Simulation summary

cubic SrHfO₃ by PBE0@PBE => calculated min. direct gap 6.566 eV [experiment: SrHfO3 (Pnma): band gap = 6.1 eV (film, spectroscopic ellipsometry)]
Ba1 Bi1 Ca1 O6 Y1 in F4̄3m by DFT-LDA (remark: doubtful) => reciprocal of the direction-averaged inverse hole effective mass 1.299 m₀